compound & symmetry & system & functional & volume [Å³ per atom] & experiment \\
\hline
Pt2Al3 & P-3m1 & - & PET-OMat-S (machine-learned potential) & 16.3 & - \\
ZrTa$_{3}$Si$_{8}$ & Amm2, orthorhombic & - & GGA-PBEsol & 15.2 & - \\
ordered Hg$_{0.25}$Zn$_{0.75}$S & P3m1, trigonal & - & GGA-PBE & 21.8 & - \\
hcp Mg & - & under 1.5 GPa pressure & GGA-PBE & 22.1 & Mg (P63/mmc) at ambient pressure: volume = 23.79 Å³/atom (diffraction) \\
rutile WO2 & P42/mnm & - & GGA-PBE & 11.3 & WO2 (P21/c): volume = 11.09 Å³/atom (diffraction) \\
Sr$_{2}$HfTiO$_{6}$ & Amm2, orthorhombic & - & MACE-MPA-0 (machine-learned potential) & 13.4 & - \\
Sr$_{2}$RuPbO$_{6}$ & I4/m, tetragonal & - & GGA-PBEsol & 13.8 & - \\
NbMoO$_{5}$ & I4mm, tetragonal & under 5 GPa pressure & GGA-PBEsol & 17.5 & - \\
YAgAs$_{2}$ & P4/nmm, tetragonal & - & SevenNet-0 (machine-learned potential) & 20.8 & - \\
ordered InSb$_{0.75}$As$_{0.25}$ & P$\bar{4}$3m, cubic & - & AM05 & 33.8 & - \\
Sr$_{2}$NbTiO$_{6}$ & P4/mmm, tetragonal & under 16 GPa pressure & GGA-PBEsol & 11.5 & - \\
InAlSb2 & R3m & +0.75% biaxial strain in the (0001) plane & SCAN & 32.3 & - \\